Simulation summary

## La1 O6 Sn2 Ta1 in C2/m
DFT (PBEsol) results
cell volume per atom: 15.3 Å³ per atom

## L10 NiFe in P4/mmm, +3% biaxial strain in the (110) plane, other dimensions held
DFT (PBEsol) results
mean nearest-neighbour distance: 2.504 Å
d_min(Ni–first shell): 2.504 Å
longest Ni–neighbour distance in the first coordination sphere: 2.558 Å

## Li2NiO2 in Immm
DFT (r2SCAN) results
computed Eg (direct): 1.690 eV

## indium monosulfide in P6_3/mmc
DFT (LDA) results
remark: without LO-TO splitting
highest optical phonon frequency at Γ: 299 cm-1
experiment: InS (Pnnm): highest zone-centre phonon 317.6 cm⁻¹ (single crystal, 300 K, Raman scattering)

## La1 O3 Sc1 in R32
DFT (PBEsol) results
computed Eg (direct): 3.950 eV
experiment: La1 O3 Sc1 (Pnma): band gap 6.0 eV (onset of optical conductivity)

## Hf1 O8 Ta2 Zr1 in P-4m2, using the HfZrTi2O8 cell parameters
DFT (PBE) results
remark: doubtful
average DOS within approximately ±0.4 eV of the Fermi level: 0.583 states/eV per atom

## zabuyelite (lithium carbonate) in C2/c, under biaxial strain of -2.25% in the (100) plane, other dimensions fixed
DFT (PBEsol) results
effective mass of electrons: 1.78 m₀

## Al1 In2 N3 in P-3m1, at a pressure of 2 GPa
DFT (PBE) results
remark: without LO-TO splitting
highest optical phonon frequency at Γ: 594 cm-1

## C1 Hf1 Si1 W1 in Pmmm
DFT (PBE) results
Debye temperature (elastic): 323.6 K

## ZrPdTe2S2 in P2/m
DFT (r2SCAN) results
d_min(S–first shell): 2.405 Å
longest S–neighbour distance in the first coordination sphere: 2.544 Å

## trigonal lithium niobate
DFT (PBE) results
remark: doubtful: it includes the strain energy of another functional's geometry
formation energy from the elements: -2.59 eV atom⁻¹
experiment: formation enthalpy -1365.2 kJ/mol (hexagonal, 298 K)

## GaAl2PAs2 in P3m1, +0.75% uniaxial strain along [0001]
HSE06@PBE results
computed Eg: 1.98 eV